First-principles data

Q: What does PET-MAD (a learned potential that was trained on r2SCAN), at its own relaxed structure and not DFT's give for SeO2 in P42/mbc?
A: The volume is 15.2 Å³ per atom.
Experiment gives SeO2 (P42/mbc) a volume of 14.65 Å³/atom (173 K, diffraction).

Q: What does HSE06 give for Tl₂BiP₂S₇ in #15?
A: The calculated band gap is 2.97 eV.

Q: What does G0W0 from r2SCAN, plus r2SCAN's shift by spin-orbit coupling give for orthorhombic disilver chromate (using the r²SCAN-relaxed structure)?
A: The calculated band gap is 2.27 eV.
In the lab, Ag2CrO4 (Pnma) shows a band gap of 1.69 eV (orthorhombic, powder, 300 K, UV-vis diffuse reflectance).

Q: What does r2SCANh give for AgBiP₂Se₆ in #148?
A: The formation energy is -0.26 eV per atom.